Simulation summary

DFT-PBEsol predicts that hexagonal InAlO3 (space group P6_3/mmc) (biaxial ε∥ = +2%, (0001) plane) has a cell volume per atom of 11 Å^3/atom.

RPBE predicts that tetragonal Hf2RuN3 (space group I4/mmm) has a density of states within about 0.2 eV of the Fermi energy of 0.339 states/eV per atom.

In the lab, NiGa (Pm-3m) shows a volume of 12.09 Å³/atom (diffraction). DFT-PBE gives B2 NiGa (space group Pm-3m) a cell volume per atom of 12 Å^3/atom.

MACE-MPA-0 (machine-learned potential) predicts that cubic Ir3In (space group Pm-3m) has an E_form of 0.1 eV/atom.